| Crystal | Symmetry | Method | Result | measured |
|---|---|---|---|---|
| CoLaO₃ | #167 | HSE06 | calculated Eg (direct) 2.68 eV; density 7.50 g/cc; decomposition energy (negative if stable) 23 meV per atom | band gap = 0.6 eV (rhombohedral distorted perovskite), density = 7280 kg/m³ (298 K, from lattice constants) |
| Al₄GeSiTe₂ | #121 | r²SCAN+rVV10 | average volume per atom 26 Å3/atom | - |
| TeZn | - | r²SCAN+rVV10 | shear modulus μ 25 GPa; elastic modulus 65 GPa | shear modulus = 23 GPa (polycrystal, 298 K), Young's modulus = 64 GPa (zincblende, isotropic polycrystal average) |
| AuNa₂P | #15 | r2SCAN | a-axis lattice thermal conductivity at room temperature (r2SCAN, phonon BTE) 1.80 W m⁻¹ K⁻¹; lattice thermal cond. κ_latt ∥ b (T = 300 K, r2SCAN, Boltzmann eq.) 1.34 W m⁻¹ K⁻¹; lattice thermal conductivity along [001] at room temperature obtained by solving the BTE with r2SCAN force constants 2.69 W m⁻¹ K⁻¹; phonon MFP at 50% of cumulative κL at room temperature from the Boltzmann transport equation with r2SCAN 24.9 nm; mean κ_lat at room temperature with no phonon–isotope scattering (r2SCAN phonon BTE) 1.90 W m⁻¹ K⁻¹; proportion of heat-carrying phonon scattering due to four-phonon interactions in an r2SCAN BTE calculation at room temperature 11.0 % | - |